Computed values

crystal; symmetry; system; method; result; experimental value
monoclinic TaVC; Cm; -; PBEsol; "lowest optical phonon frequency at Γ (imaginary shown as negative) 115.9 cm^-1; electron-phonon coupling parameter 0.270; electronic mean free path at T = 300 K 5.325 nm"; -
In4AlN5; Imm2; +2.4% uniaxial strain along [010], other dimensions held; GFN1-xTB (tight binding); lowest optical phonon frequency at Γ (imaginary shown as negative) 62.02 cm^-1; -
orthorhombic RaAlInTe₄; I222; uniaxial [100] strain of -1.2%; HSE06; lowest optical phonon frequency at Γ (imaginary shown as negative) 24.05 cm^-1; -
Sn2Zn3Te5; I-4m2; -; PBEsol; lowest optical phonon frequency at Γ (imaginary shown as negative) -36.40 cm^-1; -
half-Heusler TaFeSb; F-43m; +1.6% biaxial strain in the (111) plane; r2SCAN; "lowest optical phonon frequency at Γ (imaginary shown as negative) 173.6 cm^-1; lattice thermal conductivity (κ_xx + κ_yy + κ_zz)/3 at 300 K 26.17 W/m-K; lattice thermal conductivity κ_⊥ (normal to c) at 300 K 26.06 W/m-K; c-axis lattice thermal conductivity at 300 K 26.41 W/m-K; mean phonon thermal conductivity κ_ph at 300 K, excluding phonon-isotope scattering 26.42 W/m-K"; unstrained TaFeSb (F-43m): thermal conductivity = 8.8 W/(m K) (polycrystal, 295 K, laser flash)
trigonal CsPbInCl₆; P312; -; MACE-MPA-0 (machine-learned potential); lowest optical phonon frequency at Γ (imaginary shown as negative) 28.26 cm^-1; -
tetragonal RbZnAs; P4/nmm; -; N12; lowest optical phonon frequency at Γ (imaginary shown as negative) 57.43 cm^-1; -
trigonal CuGeBi; P3m1; -; r2SCAN; lowest optical phonon frequency at Γ (imaginary shown as negative) 90.14 cm^-1; -
CdZnTe2; Pmm2; -2% biaxial strain in the (001) plane; HSE06; lowest optical phonon frequency at Γ (imaginary shown as negative) 28.44 cm^-1; -
LaLuScCu3; I4/mmm; -; r2SCAN; lowest optical phonon frequency at Γ (imaginary shown as negative) 28.79 cm^-1; -
rhombohedral BaPt₃; R3̄m; uniaxial [112̄0] strain of -4.5%; MACE-MPA-0 (machine-learned potential); lowest optical phonon frequency at Γ (imaginary shown as negative) 35.52 cm^-1; -
orthorhombic ZrPd₃Au₂; Cmmm; -; SevenNet-l3i5 (machine-learned potential); lowest optical phonon frequency at Γ (imaginary shown as negative) 72.98 cm^-1; -
tetragonal MgZr₂Rh; P4mm; external pressure of 3 GPa; HSE06; lowest optical phonon frequency at Γ (imaginary shown as negative) 133.0 cm^-1; -
tetragonal Ta₂Pd; I4/mmm; -; PET-OMat-S (machine-learned potential); lowest optical phonon frequency at Γ (imaginary shown as negative) 84.19 cm^-1; -
orthorhombic TaIr₅; Cmmm; under biaxial strain of +0.75% in the (001) plane; PBEsol; lowest optical phonon frequency at Γ (imaginary shown as negative) 115.0 cm^-1; -
SiSe2; Ibam; -; HISS; lowest optical phonon frequency at Γ (imaginary shown as negative) -31.96 cm^-1; -